TASK predicts that PbSnTe2 [R3m] (+1.2% uniaxial strain along [1-100]) has a calculated smallest direct gap of 1.607 eV.
PET-MAD-S 1.6 (machine-learned potential) predicts that NaLiZrF$_6$ [P312] has a bulk elastic modulus of 35 GPa.
DFT-PBEsol gives BaCdF$_4$ [Cmcm] an electron effective mass m* of 0.53 m₀.
optPBE-vdW predicts that K2PtP2 [Cmcm] has a formation enthalpy of -0.58 eV per atom.
DFT-HSE06 predicts that La$_3$YSc$_4$S$_{12}$ [Pm] has a calculated electronic band gap of 2.80 eV.
WC predicts that CsCl-type PdIn has a DOS within ~0.2 eV of E$_F$ of 0.365 states/eV per atom and a mean carrier speed at the Fermi energy of 9.633 10⁵ m/s.
DD-r2SCANH gives SrCa3N2F2 [R-3m] a calculated electronic band gap of 3.56 eV.
PET-MAD-S 1.6 (machine-learned potential) gives ScIn$_2$S$_4$Br [C2/m] (in the unit cell of ScBi$_2$S$_4$Br) (remark: without LO-TO splitting) a maximum zone-center phonon frequency (no LO-TO splitting) of 291 cm-1.
DFT-r2SCAN predicts that ScAgSSe [Cm] (biaxially strained by -3% in the (010) plane) has an E$_{strain}$ of 14.93 meV per atom and a direction-averaged in-plane stress σ$_{ip}$ (positive for tension) of -3.857 GPa.
PET-OMAD-S (machine-learned potential) predicts that Hf$_2$TiC$_3$ [I4/mmm] (remark: without LO-TO splitting) has a maximum zone-center phonon frequency (no LO-TO splitting) of 705 cm-1.
GW (G₀W₀@r2SCAN) predicts that Li$_2$ClI [I$\bar{4}$2d] (biaxially strained by -1.5% in the (001) plane) has a calculated electronic band gap of 7.03 eV.
r2SCAN+rVV10 gives SnPtSe$_4$ [Imma] a formation enthalpy of -0.45 eV per atom.
HISS+SOC gives AgAl [Cmcm] an atomic volume of 17.0 Å^3/atom. When AgAl (R-3m) is measured, the volume is 17.18 Å³/atom (diffraction).
r2SCANh gives Fr$_2$Ga$_2$P$_2$O [C2/m] an atomic volume of 26.0 Å^3/atom.
r2SCAN+D3(BJ)-ATM gives CsGaTe2 [C2] an orientationally averaged effective hole mass (harmonic average) of 0.917 m₀.
DFT-PBEsol gives MgBiO$_3$ [R$\bar{3}$] (biaxially strained by +2% in the (10$\bar{1}$0) plane) (remark: without LO-TO splitting) a maximum zone-center phonon frequency (no LO-TO splitting) of 518 cm-1.
DFT-r2SCAN gives BaSrLa$_2$Zn$_4$Si$_4$ [C2/m] a formation enthalpy of -0.60 eV per atom.
MACE-MPA-0 (machine-learned potential) gives Sn3Ge3Si2 [P3m1] an atomic volume of 26.7 Å^3/atom.
optPBE-vdW gives MgPtCuIn [F-43m] a DOS within ~0.2 eV of E$_F$ of 0.302 states/eV per atom, a mean carrier speed at the Fermi energy of 11.13 10⁵ m/s, a G$_{Hill}$ of 24.56 GPa, a Hill-averaged Young's modulus of 68.36 GPa, a C$_{11}$ of 112.5 GPa and a C$_{12}$ of 101.2 GPa.
HISS predicts that MnGaSi [I4/mmm] (+1% biaxial strain in the (001) plane) has a DOS within ~0.2 eV of E$_F$ of 0.164 states/eV per atom, an E$_{strain}$ of 2.994 meV per atom and a direction-averaged in-plane stress σ$_{ip}$ (positive for tension) of 3.667 GPa.
r2SCAN+D3(BJ) gives Ge2SnS2Se4 [P3m1] an atomic volume of 22.9 Å^3/atom.
SG4 gives magnesium nitride (Mg$_3$N$_2$) [P6$_3$/mmc] a lowest ω$_{opt}$(Γ) (< 0 if imaginary) of 137.1 cm-1.
DFT-HSE06 gives half-Heusler LuPdBi a lowest ω$_{opt}$(Γ) (< 0 if imaginary) of 115.8 cm-1.
DFT-HSE06 predicts that AgAuCuVTe4 [P222] has a formation enthalpy of -0.29 eV per atom.